PET-MAD-S 1.6 (machine-learned potential) run on cubic SiGe7 [P-43m] finished: volume = 22.5 Å³ per atom
HSE06@PBE run on zincblende cadmium(II) telluride [F-43m], (110) surface, slab thickness = 4.7 Å finished: ionization potential = 5.84 eV [measured: ionisation energy 5.78 eV ((110) face)]
PBEsol run on WMo2Si6 [C222], neutral Si vacancy (next to 2 Mo, 5 Si and 3 W), 36-atom cell, from the pure elements finished: defect formation energy = 1.59 eV
PBE run on gamma-molybdenum monocarbide, (11-20) surface, slab thickness = 5.8 Å finished: work function = 4.25 eV [measured: MoC (phase not stated): work function 3.8 eV]
HSE06 run on rhombohedral AlGaO3 [R3c] finished: calculated band gap = 5.78 eV [measured: AlGaO3 (alloy, R-3c): band gap 6.45 eV (film, XPS energy-loss onset)]
HSE06@PBE run on tetragonal LiBGeO4 [I-4], (100) surface, slab thickness = 4.6 Å finished: calculated band gap = 5.61 eV
PBE run on monoclinic Sc5InN6 [C2/m] finished: lattice constant a = 16.68 Å, lattice constant b = 3.224 Å, lattice constant c = 5.573 Å, density = 4.973 g/cm³, mean distance to the nearest neighbour = 2.244 Å, β of the conventional cell = 109.3 °
r2SCAN run on tetragonal Ca2TiNbO6 [P4/mmm] finished: density of states within about 0.4 eV of the Fermi level = 0.204 states/eV per atom
PBE run on cubic SbNa3, (110) surface, slab thickness = 10.7 Å finished: ionization potential = 3.25 eV [measured: SbNa3 (P63/mmc): ionisation energy 3.1 eV (film, photoelectric threshold energy, photoemission threshold)]
HSE06@PBE run on rhombohedral GaAlSb2 [R3m], (11-20) surface, slab thickness = 8.7 Å finished: calculated band gap = 1.14 eV
LDA run on C54-titanium disilicide, (100) surface, slab thickness = 3.6 Å finished: work function = 4.15 eV [measured: TiSi2 (Fddd): work function 4 eV (approximate mid-value of reported values)]
r2SCAN run on orthorhombic IrPtGe2 [Pmn21], (100) surface, slab thickness = 7.4 Å finished: work function = 4.81 eV
HSE06@PBE run on rhombohedral Pb2SSe [R3m], (11-20) surface, slab thickness = 8.4 Å finished: calculated smallest direct gap = 1.690 eV [measured: bulk PbS0.5Se0.5 (alloy, Fm-3m): band gap 0.33 eV (300 K)]
HSE06@PBE run on orthorhombic InAl2Sb3 [Imm2], (010) surface, slab thickness = 13.5 Å finished: calculated smallest direct gap = 1.688 eV
PET-MAD-S 1.6 (machine-learned potential) run on cubic Hf3TaC4 [P-43m] finished: shear modulus (Hill average) = 68.44 GPa, Young's modulus (Hill average) = 181.1 GPa, highest zone-centre vibration of the computed cell = 742.8 cm⁻¹, energy of mixing from HfC and TaC in the F-43m structure = -57.36 meV/atom
EAM (force field) run on D019 MoCo3 [P63/mmc], (10-10) surface, slab thickness = 13.3 Å finished: surface energy = 1.79 J/m²
PBEsol run on Hg2Sb2Se5S, two-dimensional crystal finished: mean distance to the nearest neighbour = 2.494 Å, height between the outermost atoms = 5.217 Å, lattice constant a = 6.610 Å, lattice constant b = 6.687 Å, mean distance from S to its nearest neighbour = 2.374 Å, mean distance from Se to its nearest neighbour = 2.515 Å
r2SCAN+D3(BJ) run on ZrSnTe4 [P-3m1], In substituting for Sn, 1 in 4 finished: substitution energy = -0.17 eV
PBE run on CrMoN2 [P63/mmc] (remark: doubtful) finished: lowest optical phonon at the zone centre (negative if imaginary) = 109.4 cm⁻¹
PBEsol run on β-ZrSi [Cmcm], (010) surface, 4.9 Å film finished: mean distance to the nearest neighbour = 2.652 Å, distance between the film's outermost nuclei = 2.394 Å, shortest distance between two atoms = 2.652 Å
RPBE run on rhombohedral InAlPSb [R3m], (11-20) surface, slab thickness = 4.2 Å finished: ionization potential = 5.12 eV
revPBE+D3(BJ) run on Ga2TeSe [P3m1], sheet, 1 layer finished: mean electron mass = 0.16 electron masses
r2SCAN run on rhombohedral MoSTe [R3m], two-dimensional crystal, 2-layer (remark: doubtful) finished: ionization potential = 6.05 eV
PBEsol run on cubic boron nitride (BN) [F-43m], (110) surface, slab thickness = 7.7 Å finished: mean distance to the nearest neighbour = 1.510 Å, distance between the film's outermost nuclei = 6.371 Å, shortest distance between two atoms = 1.454 Å